When PdSe (palladium(II) selenide) (P4₂/m) is calculated with MACE-MPA-0 (machine-learned potential), the volume per atom is 21 Å^3/atom. When PdSe (P42/mbc) is measured, the volume is 19.50 Å³/atom (153 K, diffraction).
We ran PBE on HfTiSiGe (Pmmm) and found that its volume per atom is 17 Å^3/atom.